Computed values

Within rVV10, Ni substituting for Sb (5-fold site) in stibnite Sb2S3 (Pnma) (1 in 16) is found to have a substitution energy of 1.17 eV. Within HSE06, Mn2IrPtSn2 (P-4m2) (remark: doubtful) is found to have a net moment of 1.43 μB/atom. Experiment gives MnPt0.5Ir0.5Sn (alloy, cubic half-Heusler, F-43m) a saturation moment per atom of 0.9267 μB (5 K, SQUID-VSM isothermal magnetisation). GdZnAsO (P4/nmm) was studied in HSEsol, where its computed band gap equals 1.69 eV. Within r²SCAN+D3(BJ), Pd4Pt2AlIn (I4/mmm) is found to have an energy of formation of -0.55 eV/atom. Within GAM, intermetallic LaSc2Al2 (P4/mbm, tetragonal) (remark: doubtful: it includes the strain energy of another functional's geometry) is found to have an energy of formation of -0.20 eV/atom. A Fe-on-Ti substitution in Ti2InN MAX phase (substitution level 1/16) was studied in r²SCAN+rVV10, where its substitution energy equals 2.64 eV. A neutral Bi vacancy defect in alpha-PbBiVO5 (relative to the pure elements, supercell of 32 atoms) was studied in HSE06, where its defect formation energy equals 6.57 eV. Within HISS, Lu substituting for Y in YCu2O4 (I41/a) (1 in 4) is found to have a net spin moment of the cell of 4 μB and a largest spin moment on one atom of 0.723 μB. A Mg-on-Ni substitution (site 1 of 2) in SrNi4O8 (strontium nickel oxide) (R-3m, rhombohedral) (doped with 6.25% magnesium) was studied in rMS-RPBEl, where its density of states within about 0.4 eV of the Fermi level equals 0.442 states/eV per atom, its spin polarisation near the Fermi level equals 59.92 %, its net spin moment of the cell equals 5.999 μB and its largest spin moment on one atom equals 1.152 μB. Within r2SCAN, the (100) surface of V3Ru4Ni (I4/mmm) (4.2 Å film) is found to have a work function of 4.79 eV. A (010) slab of RbCo3O6 (rubidium cobalt oxide) (~13 Å thick, indexed on the ordered crystal's axes, outermost Co replaced by Rh) was studied in r2SCAN, where its largest spin moment on one atom equals 0.553 μB. Within r²SCAN+SOC, the (110) surface of AgSn4Se5 (silver tin selenide) (I4/m, tetragonal) (slab thickness = 6.5 Å) (remark: doubtful: it includes the strain energy of another functional's geometry) is found to have a surface energy of 0.26 J/m2.